DFT results

- Rb₂NiFeCl₆ (P4/mmm): r2SCAN+U+rVV10 calculated energy band gap 2.16 eV
- Ba₂Zn₂Te₃F₂ (I4̄m2): HSE06 calculated energy band gap 2.32 eV
- In₂Se₂S (I4₁md): HSEsol calculated energy band gap 2.30 eV
- Cs2TiI6 (Fm-3m): r2SCAN+rVV10 calculated energy band gap 1.01 eV [measured: optical gap = 1.02 eV (powder, indirect optical onset)]
- Th₂SbN₂ (I4/mmm): r²SCAN calculated energy band gap 0.00 eV
- CsLiCd₃O₄ (P2₁/m): DD-r2SCANH with spin-orbit coupling calculated energy band gap 2.47 eV
- RbPbI₃ (Pnma): HSE06 calculated energy band gap 3.12 eV
- KSr₃GeCl₃ (I4mm): HSEsol calculated energy band gap 0.82 eV
- Li₂MgSiSe₄ (P4̄2c): r2SCAN+rVV10 calculated energy band gap 1.89 eV
- CuAlSiTe4 (I-4): r2SCAN+rVV10 calculated energy band gap 0.69 eV
- SrMnNiAs₂ (P4/nmm): HSE06 calculated energy band gap 0.00 eV
- Na3Pt (P63/mcm): PBE calculated energy band gap 0.00 eV
- Au₃In₂Sn₄ (Imm2): r²SCAN calculated energy band gap 0.00 eV
- CaPbF₆ (Fm3̄m): r2SCAN0 calculated energy band gap 7.62 eV
- KEuPSe₄ (P2₁/m): r2SCAN+rVV10 calculated energy band gap 0.00 eV [measured: band gap = 1.88 eV]
- HfO₂ (Pmn2₁): HSE06 calculated energy band gap 5.43 eV [measured: HfO2 (phase not stated): band gap = 5.6 eV (approximate, gate dielectric)]